Calculated properties

compound  space group  case  theory  result  experiment
KFeTe2  I-42d, No. 122  -  r2SCAN+rVV10  V/N 34 Å3/atom  -
Y2WN4  Pnma, No. 62  -  r2SCAN meta-GGA  V/N 14 Å3/atom  -
TiMnFe4(111)  F-43m, No. 216  -  r2SCAN meta-GGA  surface formation energy 2.3 J/m^2  -
YPt2P2  I4/mmm, No. 139  no spin  r2SCAN+rVV10  V/N 17 Å3/atom  -
MnFeAl3Si  P42/mnm, No. 136  no spin  r2SCAN meta-GGA  calculated bandgap energy 0.4 eV  -
ScGeNbO6  Pnc2, No. 30  -  r2SCAN meta-GGA  calculated bandgap energy 3.0 eV  -
Sc4AlN5  P3m1, No. 156  -  r2SCAN meta-GGA  heat of formation -1.9 eV per atom  -
In5C3  P-1, No. 2  -  r2SCAN meta-GGA  V/N 21 Å3/atom  -
Ge2SeS  P21/m  -  G0W0 with spin-orbit coupling  calculated bandgap energy 1.7 eV  Ge2SeS (alloy, Pnma): band gap = 1.28 eV (optical absorption)
K3MnCrO8  R3m, No. 160  -  r2SCAN+rVV10  theoretical density 2.99 g/cm^3; decomposition energy ΔEd (compound minus competing phases) 9 meV per atom; cohesion energy 4.42 eV per atom  -
TiMn2  R-3m  -  r2SCAN meta-GGA  largest atom-resolved magnetic moment 2.59 μB; net magnetization 0.51 T; spin polarization ratio at the Fermi energy (absolute value) 9 %  -
LaGa2P3  P21/m, No. 11  -  r2SCAN+rVV10  calculated bandgap energy 0.0 eV  -
MoMn2C  C2221, No. 20  -  r2SCAN meta-GGA  modulus of rigidity 92 GPa; Young's modulus (Y) 232 GPa  -
Fe3Si4  R-3m, No. 166  -  the learned potential PET-OMATPES, at its own relaxed structure and not DFT's  volume V after geometry optimisation with a machine-learned force field 11.14 Å3/atom; E_f (MLIP energies, MLIP-relaxed geometries) -0.190 eV per atom; MLIP energy above competing phases (MLIP-relaxed structures) 78 meV per atom  -
MnSb2Se5  P21/m, No. 11  -  r2SCAN+rVV10  net magnetization 0.4 μB per atom  -
Fe2Ga3Al5  C2, No. 5  -  r2SCAN meta-GGA  net magnetization 0.0 μB per atom  -